Simulation summary

Ga4 S1 Se2 Te1, isolated sheet by DFT (LDA) -> electron effective mass m* 0.21 m_e
Al1 In1 O3 [R-3c] by DFT-PBE -> calculated energy band gap 2.2 eV
Ca1 Cs1 Mn1 O3 [Cmce] by DFT-r2SCAN -> largest local spin magnetic moment μ_spin 3.640 μB
β-HgS by SevenNet-0+D3(BJ) (machine-learned potential) -> volume per atom 26 Å^3/atom; vs experiment: volume = 25.05 Å³/atom (diffraction)
GaSc5N6 [P-6m2] by DFT-PBE (remark: doubtful: it includes the strain energy of another functional's geometry) -> ΔEf -1.5 eV atom⁻¹
In2Sc3Al3N8 [Pm], on the lattice of In2Ga3Al3N8 by DFT-PBE -> directionally averaged hole effective mass (harmonic mean) 0.693 m_e
ordered Cd0.5Zn0.5S [P3m1], under biaxial strain of +1.5% in the (0001) plane by DFT-PBE -> directionally averaged hole effective mass (harmonic mean) 0.398 m_e, energy relative to the unstrained structure 3.006 meV per atom, average in-plane stress (tensile positive) 1.543 GPa
Al1 Mn1 O6 Y2 [R-3], same cell size and shape as La2MnAlO6 by DFT-PBE -> average DOS within approximately ±0.2 eV of the Fermi level 0.420 states/eV per atom, spin polarization near the Fermi level 100 %, largest local spin magnetic moment μ_spin 3.640 μB
C2 Ta1 W1 [P4/mmm], under biaxial strain of +2.4% in the (001) plane, other dimensions fixed by DFT-PBE -> average DOS within approximately ±0.2 eV of the Fermi level 0.413 states/eV per atom, average electron speed at the Fermi level 8.242 10⁵ m/s, average in-plane stress (tensile positive) 18.88 GPa
Al2 Cu1 Ir1 [P63mc], uniaxial strain ε = +2.4% along [1-100] by DFT-PBE -> average DOS within approximately ±0.2 eV of the Fermi level 0.418 states/eV per atom
CaCdHg6S8 [P-42m] by DFT-PBEsol -> directionally averaged hole effective mass (harmonic mean) 0.161 m_e
gamma-TiAl [P4/mmm], +1% uniaxial strain along [100] by DFT-PBE -> min. optical phonon freq. at Γ (imag. as negative) 262.0 cm⁻¹
Cd1 Se1 Sn1 Te1 [P4/mmm] by PET-MAD-S 1.6 (machine-learned potential) -> min. optical phonon freq. at Γ (imag. as negative) -67.06 cm⁻¹
ordered W0.5Mo0.5Se2 [P-6m2], under biaxial strain of +1.6% in the (0001) plane, other dimensions fixed by GFN1-xTB (tight binding) (remark: doubtful: it relaxed to a cell whose proportions differ from the given one's by over 8%) -> energy relative to the unstrained structure 5.415 meV per atom, average in-plane stress (tensile positive) 2.714 GPa
Ga2AsCl [Pmn21] by DFT-PBEsol (remark: doubtful) -> ε(0) 17
K2BiNbO6 [Pmm2], on the lattice of K2TaNbO6 by DFT-r2SCAN -> average DOS within approximately ±0.2 eV of the Fermi level 0.074 states/eV per atom
La2ScGaO6 [Fm-3m], at 10 GPa by vdW-DF-C09 -> calculated lowest direct bandgap 3.217 eV
ordered Hf0.25Ti0.75N [R-3m] by DFT-r2SCAN -> average DOS within approximately ±0.2 eV of the Fermi level 0.374 states/eV per atom
Fe4 Mn1 [I4/mmm], under biaxial strain of +2% in the (001) plane, other dimensions fixed by DFT-PBE (remark: doubtful) -> nearest-neighbor distance averaged over all atoms 2.495 Å, shortest center-to-vertex distance in the Mn coordination polyhedron 2.495 Å, longest Mn bond length in the first coordination shell 2.515 Å
Li1 Mn2 S4 [Fd-3m], under uniaxial strain of -2.25% in the [110] direction, other dimensions fixed by DFT-PBE -> magnetic moment 0.7 μ_B/atom
ordered Ge0.5Si0.5O2 [Cmmm], under biaxial strain of +1.5% in the (001) plane by DFT-PBEsol -> min. optical phonon freq. at Γ (imag. as negative) 186.5 cm⁻¹, average high-frequency dielectric constant 3.924
Ba1 Cu1 Fe1 O5 Y1 [P4mm], under biaxial strain of -1.2% in the (001) plane by DFT-PBEsol -> cell parameter a 3.809 Å, c-axis length 7.658 Å, D_calc 6.360 g/cm^3, nearest-neighbor distance averaged over all atoms 2.045 Å, shortest center-to-vertex distance in the O coordination polyhedron 1.843 Å, longest O bond length in the first coordination shell 1.949 Å; vs experiment: unstrained Ba1 Cu1 Fe1 O5 Y1 (P4mm): a = 3.871, c = 7.663 Å (powder XRD)
ordered Sn0.5Si0.5C [P3m1], P3m1 ordered phase, 25% dissimilar pairs by WC -> calculated energy band gap 1.2 eV
Cd1 S3 Zn2 [P3m1], under biaxial strain of +1.6% in the (0001) plane by HSE06@PBE -> calculated energy band gap 2.5 eV